Compound; Space group; System; lab value; Method; Remark; Result
HfSeTe; P3m1; substitutional bismuth impurity at the selenium site (site 1 of 4), substituted fraction x = 1/16; -; HSE12s; -; near-Fermi-level density of states (DOS, window half-width ≈ 0.4 eV) 0.157 states/eV per atom
tantalum manganese sulfide TaMn2S6; C2/m; -; -; PBEsol+DMFT; -; calculated band gap E_g 0.00 eV
Cd2OSe; I-42d; Ag substituting for Cd, 1 in 16; -; r²SCAN; -; "cell spin magnetic moment 1 μB; maximum spin magnetic moment on a single atom 0.223 μB"
zirconium iridium platinum silicide Zr2IrPt3Si4; P-4m2; neutral iridium-on-zirconium antisite defect, relative to the pure elements, supercell of 40 atoms; -; HSE06; doubtful: it includes the strain energy of another functional's geometry; E_f 4.50 eV
Zn3GeSb4; I-42m; -; -; HSE06; -; near-Fermi-level density of states (DOS, window half-width ≈ 0.4 eV) 0.416 states/eV per atom
CdCoOS; P4/nmm; -; -; HISS; -; total magnetic moment per atom 0.71 μ_B/atom
MnAu2Zn intermetallic; Fm-3m; (110) surface plane, 4.4 Å thick; -; WC; -; total magnetic moment per atom 1.12 μ_B/atom
zirconium boride Zr2B; R3m; (11-20) surface plane, 9.5 Å thick; -; vdW-DF3-opt1; doubtful: the cells may differ in a second way, such as a distortion that only some of them made, so their differences needn't come from the stated change; electron work function 3.47 eV
yttrium tin carbide Y3SnC; Pm-3m; substitutional cadmium impurity at the tin site, substituted fraction x = 1/8; -; LDA; doubtful: it includes the strain energy of another functional's geometry; substitutional energy 1.21 eV
In7P6As; C2; neutral indium vacancy (site 1 of 4), supercell size: 28 atoms; -; rMS-RPBEl; -; "calculated largest energy gap near the Fermi level 0.719 eV; calculated energy gap between occupied and unoccupied states 0.000 eV"
Cu2FeGeSe4; Fmm2; -; -; GGA-PBEsol; -; "near-Fermi-level density of states (DOS, window half-width ≈ 0.4 eV) 0.389 states/eV per atom; maximum spin magnetic moment on a single atom 2.967 μB"
ordered CaMg0.5Zn1.5; P63/mmc; neutral magnesium vacancy, supercell size: 36 atoms; -; HSE06; -; near-Fermi-level density of states (DOS, window half-width ≈ 0.4 eV) 0.460 states/eV per atom
Y6PtZn5 intermetallic; Cmmm; (010) surface plane, 7.4 Å thick; -; r²SCAN+SOC; -; electron work function 3.64 eV
ordered MgAs0.5P3.5; P1; -; -; GGA-PBEsol; -; compression modulus 60 GPa
ordered Sc0.75In0.25N (001) surface; Pmmn; 12.7 Å thick; -; r²SCAN; -; calculated band gap E_g 0.21 eV
cubic antiperovskite Ca3SiO; -; -; Ca3SiO (Pnma): volume = 20.98 Å³/atom (diffraction); GGA-PBEsol; -; average volume per atom 20.3 A^3/atom